Computed values

Q: What does r2SCAN, against HSE06's band edges give for a palladium atom occupying a boron lattice site in B4C (boron carbide) (Cm, #8)?
A: The position of the defect's donor level below E_CBM is 2.76 eV, the acceptor CTL w.r.t. VBM is 1.94 eV and the ionization energy of the deepest defect level, measured from the nearer band edge is 1.86 eV.

Q: What does r2SCAN+rVV10 give for the (11-20) surface of Fe3Al2Ge (P-3m1) (no spin)?
A: The WF is 4.79 eV.

Task: estimate the r2SCAN result for wolframite-type magnesium molybdate.
Answer: electronic contribution to the dielectric constant from r2SCAN 4.49

Task: estimate the r2SCAN result for Na3Au2Sn (Fmm2, #42).
Answer: particle elongation (Gibbs–Wulff construction) 1.13, flatness of the Wulff polyhedron 1.184, Wulff area fraction of the main facet family 43 %, weighted surface energy of the Wulff shape 0.40 J m⁻², formation energy E_f of 5 nm NPs -0.262 eV atom⁻¹ and sphericity of the Wulff shape 0.94

Experiment gives CdTe0.8Se0.2 (alloy, F-43m) a band gap of 1.43 eV (photoluminescence).
Task: estimate the HSE06+D3 result for ordered CdTe0.8Se0.2 (P3m1, #156).
Answer: calculated smallest direct band-gap energy Eg,dir 1.23 eV, calculated band-gap energy (incl. SOC) 0.94 eV, volumetric mass density 5.92 g/cm3 and formation energy with respect to competing phases 16 meV/atom

Task: estimate the r2SCAN+U result for the (100) surface of CrAsO4 (I41md).
Answer: ionization energy 7.09 eV

Task: estimate the r2SCAN result for a neutral nitrogen vacancy in Ce3Ta2N6 (I4/mmm, #139).
Answer: ΔM_tot per vacancy -0.35 μ_B

Task: estimate the r2SCAN with the RPA's correction result for a neutral nickel vacancy in L21 Ni2ZrAl.
Answer: RPA-corrected nickel vacancy formation energy 0.80 eV